Crystal	Symmetry	Case	measured	Functional	Result
monoclinic CaLu2Te4	P2/m	-	-	r2SCAN+rVV10	largest principal effective mass of holes 1.06 m_e; energy separation between the highest and second-highest valence bands at the VBM k-point 0.02 eV; minimum energy separation to the next conduction band for states near the CBM 1.42 eV; minimum splitting between the top two valence bands near the VBM 0.01 eV
trigonal Na2ThSb2	P-3m1	temperature: 300, grain: 50	-	r2SCAN+rVV10	κL anisotropy (max/min) at room temperature from the r²SCAN phonon BTE 1.63; direction-averaged phonon thermal conductivity of the isotopically pure crystal at room temperature from the Boltzmann transport equation with r2SCAN 3.62 W m⁻¹ K⁻¹; fractional contribution of intermode tunnelling to κph at room temperature from the phonon Boltzmann equation in r2SCAN 1 %; four-phonon scattering rate of heat-carrying phonons normalized to their total rate at room temperature (Boltzmann equation, r2SCAN functional) 7 %; κL/κL,bulk for 50 nm grains at room temperature (r2SCAN+vdW) 47 %
BaCN2	R-3m	-	-	PBEsol	volume per atom 15.8 Å3/atom
Zr2Pt	Fd-3m	-	-	r2SCAN	E_form -0.79 eV atom⁻¹
Sr2ZnO2Br2	I4/mmm	-	-	r2SCAN+rVV10	volume per atom 19.5 Å3/atom
LiCuAl2Si	P3m1	-	-	r2SCAN	net spin moment 0.00 μB per atom
rhombohedral GaRhO3	R-3	start: r²SCAN	-	GW (G0W0 from r2SCAN)	computed band gap 2.96 eV
orthorhombic SiBr2	Pnma	-	-	r2SCAN+D4	highest zone-centre vibrational wavenumber neglecting the longitudinal-optical shift 547 cm-1; phonon frequency ω of the strongest Raman-active mode with 150 < ω < 450 cm⁻¹ 197 cm-1; Raman efficiency of the most intense line between 150 and 450 cm⁻¹ 356.2 10⁻⁹ per cm and steradian; Raman efficiency summed over all non-longitudinal modes between 150 and 450 cm⁻¹ 362.9 10⁻⁹ per cm and steradian; area fraction of the most intense Raman band in the 150–450 cm⁻¹ range among all bands above 50 cm⁻¹ (excluding longitudinal modes) 27 %
tetragonal Cs2CdO2	I4/mmm	-	-	r2SCAN+rVV10	larger of the average electron and hole effective masses 1.99 m_e; electron–hole mass asymmetry (larger mean mass divided by smaller) 2.63
tetragonal NaMg4V3O12	I-42d	-	-	r2SCAN	E_form -2.80 eV atom⁻¹
Tl2Ta3S6	R32	-	-	r2SCAN+rVV10, from the optical spectrum	Drude plasma frequency 2.16 eV
double perovskite Ba2MgMoO6	-	-	band gap 2.7 eV (powder, diffuse reflectance)	r2SCAN+rVV10	computed min. direct gap 2.55 eV